Simulation summary

When CrPS₄ (space group No. 12) is calculated with optB88-vdW, the largest spin moment on one atom is 2.950 μB. In experiments on it, the ordered moment is 2.8 μB (for Cr, 3 K, neutron powder diffraction).

When the K₂Pd₂CoS₄(110) surface (space group No. 69) (thickness t = 10.5 Å) is calculated with HISS, the largest spin moment on one atom is 2.054 μB.

We ran HISS on YCu2O4 (space group I41/a) and found that its largest spin moment on one atom is 0.723 μB.

When the BaSrCrO₄(010) surface (space group No. 11) (thickness t = 11.5 Å) is calculated with PBEsol, the largest spin moment on one atom is 1.480 μB.

We ran r2SCAN on the point defect V_F× in CsHgBiF₆ (space group No. 149) (27-atom simulation cell) (remark: doubtful: the result may have an error that comes from the set-up or the analysis) and found that its largest spin moment on one atom is 0.211 μB.

We ran PBEsol on the (001) surface of ScCrO3 (space group Pnma) (7.5 Å film) (remark: not the ground state) and found that its largest spin moment on one atom is 2.417 μB.

We ran HISS on the (10-10) surface of BaRuV2O8 (space group P-3m1) (9.5 Å film) and found that its largest spin moment on one atom is 0.923 μB.

When Re substituting for Y in rock-salt YN (space group Fm-3m) (1 in 16) is calculated with r2SCAN (remark: doubtful), the largest spin moment on one atom is 1.387 μB.

We ran HSE06 on the point defect V_Sb× in ErPtSb (space group No. 216) (24-atom simulation cell) and found that its largest spin moment on one atom is 3.027 μB.

When CrVP2O8F2 (space group P-1) is calculated with PBEsol, the largest spin moment on one atom is 2.211 μB.

We ran HSE06+D3(BJ) on the point defect v_Pt× (site 3 of 4) in VPt₄SSe₉ (space group No. 156) (45-atom simulation cell) (remark: doubtful: differences from other cells or methods may come from unequal k-meshes, smearings or other settings) and found that its largest spin moment on one atom is 1.804 μB.

We ran HSE06 on the ZnMoF₆(112̄0) surface (space group No. 148) (thickness t = 10.4 Å) and found that its largest spin moment on one atom is 1.265 μB.